Computed values

| Crystal | Symmetry | Case | Theory | Remark | Result | lab value |
|---|---|---|---|---|---|---|
| MnPd2Al4 | R-3m | spins alternating (10-11) planes | HISS | - | mean density of states in a window of roughly ±0.4 eV centred on EF 0.251 states/eV per atom; largest local magnetic moment (spin contribution) 3.968 μB | - |
| Fe4ZnGaN2 | P-6m2 | - | DFT-HSE06 | doubtful: the cell isn't fully relaxed | magnetic moment per atom 1.8 Bohr magnetons per atom | - |
| BaLi2GeS4 | P-421m | - | DFT-r2SCAN | - | theoretical band gap 0.0 eV | BaLi2GeS4 (I-42m): band gap 3.66 eV (powder) |
| Ca2CdSeO6 | Fm-3m | - | DFT-HSE06 | - | cell volume per atom 12 A^3/atom | - |
| Ca2In3GaB4O14 | R3 | - | SevenNet-0 (machine-learned potential) | - | ΔHf -2.3 eV/atom | - |
| Ni2CoPb | F-43m | - | DFT-r2SCAN | doubtful | cell volume per atom 14 A^3/atom | - |
| B2 TiRu | - | -0.5% axial strain in the [111] direction | SevenNet-l3i5 (machine-learned potential) | - | cell volume per atom 15 A^3/atom | unstrained TiRu (Pm-3m): volume 14.47 Å³/atom (diffraction) |
| Ta2AlC MAX phase | P63/mmc | - | r²SCAN+SOC | - | cell volume per atom 14 A^3/atom | - |
| Pt3AuSi6 | R-3m | - | DFT-r2SCAN | - | ΔHf -0.4 eV/atom | - |
| Sn13C | I-4m2 | at a pressure of 1 GPa | DFT-r2SCAN | - | relative volume variation -2.003 % | - |
| MgTi2TaO6 | R3 | +0.8% isotropic strain within the (0001) plane | DFT-r2SCAN | doubtful: the average over energy may be far from the value at the Fermi level itself, and can even change the other way | mean density of states in a window of roughly ±0.2 eV centred on EF 0.430 states/eV per atom | - |
| PbGe3Te4 | R3m | - | QSGW+BSE | - | median of the energy distribution of optical transitions 2.229 eV | - |
| MnIr2Al3 | P4/mmm | -2.4% isotropic strain within the (110) plane | DFT-PBEsol | - | mean density of states in a window of roughly ±0.2 eV centred on EF 0.431 states/eV per atom; spin polarisation near the Fermi level -70.54 %; largest local magnetic moment (spin contribution) 1.451 μB; E_strain 20.38 meV per atom; average in-plane stress (tensile positive) -10.96 GPa | - |
| TlSnSbBr6 | P312 | -2.4% isotropic strain within the (0001) plane | PET-OMAD-S (machine-learned potential) | - | E_strain 2.818 meV per atom; average in-plane stress (tensile positive) -0.494 GPa | - |
| Sn2H2Cl4 | P21/c | - | r²SCAN+rVV10 | - | cell volume per atom 25 A^3/atom | - |
| Pt2NiCu5 | C2/m | - | DFT-PBEsol | - | cell volume per atom 12 A^3/atom | - |
| CaCu2O2 | I41/amd | - | SevenNet-l3i5 (machine-learned potential) | - | cell volume per atom 13 A^3/atom | - |
| FeB-type manganese monoboride | Pnma | AFM ↑↓↑↓ | DFT-r2SCAN | doubtful: it includes the strain energy of another functional's geometry | energy difference ΔE with respect to the FM-initialised solution 295.4 meV per Mn atom | - |
| K2NiH4 | I4/mmm | - | DFT-PBEsol | - | cell volume per atom 17 A^3/atom | - |
| Li5PTe | P4/mmm | - | DFT-PBEsol | - | min. optical phonon freq. at Γ (imag. as negative) 79.28 cm⁻¹; average ε∞ 6.789; n∞ (orientational average) 2.606 | - |
| RhSn2 | Fm-3m | - | PET-OMat-S (machine-learned potential) | without LO-TO splitting | ω_max(Γ) 148 cm⁻¹ | - |
| HfZrSnSe6 | P312 | - | rev-vdW-DF2 | - | elastic stiffness c44 9.31 GPa; isotropic Poisson ratio (VRH) 0.265 | - |
| Ca2Cd4Zn3Ga | P-4m2 | - | MACE-MPA-0 (machine-learned potential) | - | elastic stiffness c44 5.12 GPa; isotropic Poisson ratio (VRH) 0.416; isotropic aggregate VP 2.966 km/s; polycrystalline shear wave velocity 1.126 km/s; elastic Debye temperature θD 133.9 K | - |
| ScMo2AlIn3 | Fmm2 | - | DFT-r2SCAN | - | cell volume per atom 19 A^3/atom | - |
| SrCa6 | R-3 | - | PET-OMat-S (machine-learned potential) | - | elastic stiffness c11 28.63 GPa; elastic stiffness c12 11.17 GPa; elastic stiffness c13 5.60 GPa; elastic stiffness c33 33.58 GPa; elastic stiffness c44 4.18 GPa | - |
| Mg6SeS2Te3 | P31m | +0.5% isotropic strain within the (0001) plane | DFT-PBEsol | - | theoretical smallest valence-to-conduction band gap at the same k-point 1.555 eV | - |
| Ru2PtAl3 | P4/mmm | - | DFT-r2SCAN | - | K0 218 GPa | - |
| cadmium monoxide (CdO) | P63mc | - | DFT-r2SCAN | - | cell parameter a 3.623 Å; lattice constant c 11.62 Å; theoretical density 6.455 g cm⁻³; mean nearest-neighbour distance 2.204 Å | CdO (monteponite, Fm-3m): density 8.2386 g/cm³ (X-ray) |
| Cr3Au5 | Cmmm | +3% isotropic strain within the (001) plane | DFT-PBEsol | not the ground state | theoretical band gap 0.0 eV | - |
| Cu2ZnSiTe3S | Pc | - | DFT-PBEsol | - | cell volume per atom 24 A^3/atom | - |
| BaYbCu2Se2F2 | P4mm | - | SevenNet-l3i5 (machine-learned potential) | - | min. optical phonon freq. at Γ (imag. as negative) 37.97 cm⁻¹ | - |
| CuCo2GaTe4 | I-42m | - | MACE-MPA-0 (machine-learned potential) | not the ground state; without LO-TO splitting | ω_max(Γ) 219 cm⁻¹ | - |